PW91 gives Al₃Ga₅N₈ in I4̄m2 a calculated Eg of 2.6 eV.

r²SCAN gives NiAs-type CrTe(112̄0) (slab thickness = 4.0 Å) (remark: doubtful: it includes the strain energy of another functional's geometry) an E_surf of 0.3 J/m².

PBE gives the (101) surface of PtS in P42/mmc (6.0 Å film) (remark: doubtful: it includes the strain energy of another functional's geometry) an E_surf of 0.8 J/m².

r²SCAN predicts that Cl substituting for C in HfNbCN in R3m (1 in 7) has a density of electronic states g(E) within roughly 0.4 eV on either side of the Fermi level of 0.364 states/eV per atom.

PBEsol predicts that MgCdZn₂O₄ in Pm has a mean nearest-neighbour (NN) distance of zinc for a coordination number of 4 of 1.997 Å.

PBEsol predicts that Sc3GaIn2N6 in Pm has a theoretical density of 6.323 g/cm3, an average nearest-neighbor distance of 2.203 Å, an a of 5.472 Å, a lattice parameter b of 3.186 Å, a c of 7.810 Å and a β (conventional cell) of 91.01 deg.

LDA gives a sheet of CaCdBr4 in P2/m (2 layers) an ionization energy of 7.7 eV.

PBEsol predicts that a (001) thin film of Al (thickness ~10 Å, In replacing the outermost Al atoms) has an average nearest-neighbor distance of 2.817 Å, a vertical height h between the lowest and highest atoms of 8.716 Å and a nearest-neighbor distance between a substituted site and the rest of the film of 3.131 Å.

rev-vdW-DF2 gives CdI2-type SnSe₂ ((0001) biaxial strain, ε∥ = -1%) a calculated max. energy gap near EF of 0.379 eV and a calculated energy of the lowest unoccupied state relative to the highest occupied state of 0.379 eV. As measured, unstrained SnSe2 (1T layered hexagonal (trigonal), P-3m1) has a band gap of 1.0 eV (optical absorption).

AM05 predicts that a substitutional arsenic dopant in hexagonal-diamond Ge in P6₃/mmc (1 out of 36) (remark: doubtful: it includes the strain energy of another functional's geometry) has a substitutional energy of 0.4 eV.

LDA gives a neutral Zn vacancy in ZnGeN2 in R-3m (28-atom cell) (remark: doubtful) a total spin magnetic moment of the cell of 0.323 μB and a highest spin moment of any atom of 0.027 μB.

PBE+D3(BJ) gives a neutral yttrium-site vacancy in YCI in C2/m (24-atom cell, chemical potentials of the pure elements) a formation enthalpy of 4.3 eV.

PET-OMAD-S+D3(BJ) (machine-learned potential) predicts that 1T-HfSe2 in P-3m1 has a volume of 23 A^3/atom.

PBEsol predicts that HfZrTiN₃ in Imm2 has an a of 3.135 Å, a lattice parameter b of 4.441 Å, a c of 9.396 Å, a theoretical density of 9.130 g/cm3, an average nearest-neighbor distance of 2.187 Å and a shortest interatomic distance d_min of 2.176 Å.

MACE-MPA-0 (machine-learned potential) gives Co₆Pd in C2/m (remark: without LO-TO splitting) a highest Γ-point phonon frequency of 227 1/cm.

PBEsol predicts that the (110) surface of zinc-blende GaAs in F-43m (6.0 Å film) has a conduction band minimum below the vacuum level of 4.9 eV. When the (110) surface of GaAs (F-43m) is measured, the electron affinity is 4.07 eV (single crystal, (110) face, photoelectric threshold minus gap).